Crystal; Symmetry; Functional; Remark; Result; measured
garnet-type Al2Co3O12Si3; -; PBE0; -; spin magnetic moment μS on the cobalt atom 2.69 μ_B; -
buetschliite (C2CaK2O6); -; r²SCAN+rVV10; -; atomic volume 13.4 A^3/atom; volume = 13.76 Å³/atom (diffraction)
TiOCl; Pmmn; B3LYP; it relaxed far from the starting structure; calculated minimum direct band gap 2.62 eV; band gap = 2.0 eV (orthorhombic FeOCl type, optical spectroscopy)
NaCl-type strontium oxide; -; PET-OMAD, Reuss's bound at 300 K, on a structure that the potential relaxed and DFT didn't; -; K0 85 GPa; bulk modulus = 91 GPa (halite, 298 K, isothermal)